Simulation summary

crystal	symmetry	system	measured	functional	remark	result
H6PNO4	#122	substitutional germanium on the phosphorus site, substitution level 1/4	-	r2SCAN	doubtful: the cell's symmetry or starting geometry may have kept it from a lower structure	largest spin moment on one atom 0.210 μB
Zn7S4Te3	#160	neutral zinc monovacancy (site 3 of 7), 42-atom host supercell	-	LDA	-	largest spin moment on one atom 0.002 μB
SrV2MoO8	C2/m	-	-	r2SCAN	-	largest spin moment on one atom 1.395 μB
NaTmS2O8(0 1 0) slab	#11	3.4 Å thick	-	PBEsol	-	largest spin moment on one atom 1.730 μB
ZnN6 (zinc nitride)	#5	substitutional molybdenum on the zinc site, 12.5% Mo doping	-	PBEsol	doubtful: differences from other cells or methods may come from unequal k-meshes, smearings or other settings	largest spin moment on one atom 0.833 μB
AmCl3 (americium chloride)	#176	-	-	r2SCAN	-	largest spin moment on one atom 5.874 μB
InCrS3 (indium chromium sulfide)	#36	2D slab, layer count 2	-	rVV10	-	largest spin moment on one atom 2.830 μB
PrTeCl(1 0 0) slab	#129	4.4 Å thick	-	PBEsol	-	largest spin moment on one atom 2.071 μB
CsFeGaF6 (cesium iron gallium fluoride)	#149	(11-20) face, 5.4 Å thick	-	PBEsol	doubtful: the result may have an error that comes from the set-up or the analysis	largest spin moment on one atom 3.292 μB
AmI2 (americium iodide)	#14	(0 0 1) face, 7.6 Å thick	-	PBEsol	-	largest spin moment on one atom 6.601 μB
MgV2P2O10	C2/m	-	-	vdW-DF-cx	-	largest spin moment on one atom 0.980 μB
InCdTiCl6 (indium cadmium titanium chloride)	#149	(11-20) face, 13.2 Å thick	-	r2SCAN	-	largest spin moment on one atom 0.869 μB
Na2IrF6 (sodium iridium fluoride)	#162	-	-	PBEsol+SOC	doubtful: the moment doesn't fit the electron count, so bands are partly filled on this k-mesh	largest spin moment on one atom 0.202 μB; largest orbital moment on one atom, in size 0.424 μB
K2UF6 (potassium uranium fluoride)	#189	-	-	PBEsol+SOC	doubtful: the moment doesn't fit the electron count, so bands are partly filled on this k-mesh	largest spin moment on one atom 1.565 μB; largest orbital moment on one atom, in size 2.898 μB
Hf3VTe8 (hafnium vanadium telluride)	#166	-	-	HSE06+D3(BJ)	doubtful	largest spin moment on one atom 1.895 μB
Rb2NaMnF6 (rubidium sodium manganese fluoride)	-	(100)-oriented slab, ~12 Å thick	-	HSE12	-	largest spin moment on one atom 3.483 μB
Cs2RbMnO4 (cesium rubidium manganese oxide)	#44	(1 0 0) face, 15.7 Å thick	-	r2SCAN	-	largest spin moment on one atom 1.555 μB
wolframite-type ScTaO4	-	substitutional bromine on the oxygen site (next to 2 Sc and 1 Ta), substitution level 1/16	-	vdW-DF2	doubtful: differences from other cells or methods may come from unequal k-meshes, smearings or other settings	largest spin moment on one atom 0.434 μB
Na3CoO2	P42/mnm	(100) surface, 4.6 Å film	-	HSE06	-	largest spin moment on one atom 1.866 μB
RbMoBr6	R-3m	-	-	HSE06	-	largest spin moment on one atom 0.942 μB
GeCu2O4	C2/c	-	GeCu2O4 (I41/amd): ordered moment 0.89 μB (for Cu, roughly, at 2 K, by neutron diffraction, on a powder)	MGGAC	-	largest spin moment on one atom 0.718 μB
BaSrBi2NiTe2O12	#146	-	-	r2SCAN	-	largest spin moment on one atom 1.690 μB; energy of mixing from Ba2Bi2NiTe2O12 and Sr2Bi2NiTe2O12 in the R-3 structure 4.125 meV/atom
MnGeCl4	C2/m	-	-	r²SCAN+rVV10	-	largest spin moment on one atom 4.564 μB
tavorite LiPVO4F	-	-	-	r2SCAN	-	largest spin moment on one atom 1.659 μB
AcCuF6 (actinium copper fluoride)	#166	(11-20) face, 3.6 Å thick	-	PBEsol	-	largest spin moment on one atom 1.054 μB
CrBO4	#82	-	-	r2SCAN	-	largest spin moment on one atom 1.053 μB
Ag4Mn3Te8 (silver manganese telluride)	#166	-	-	HSE06	-	largest spin moment on one atom 4.329 μB
Ba4Ca2FeRuSe12	#12	-	-	PBEsol	-	largest spin moment on one atom 2.940 μB
Cs2HfF4Cl2	#12	neutral chlorine monovacancy, 36-atom host supercell	-	HSEsol	doubtful: differences from other cells or methods may come from unequal k-meshes, smearings or other settings	largest spin moment on one atom 0.129 μB
triclinic CuWO4	-	-	ordered moment 0.67 μB (triclinic cuproscheelite, for Cu)	optB88-vdW	not the ground state	largest spin moment on one atom 0.002 μB
Rb2CuCl2Br2(1 1 0) slab	#64	9.8 Å thick	-	PBEsol	-	largest spin moment on one atom 0.472 μB
Co2Ge3O8	#12	-	-	LDA	-	largest spin moment on one atom 2.635 μB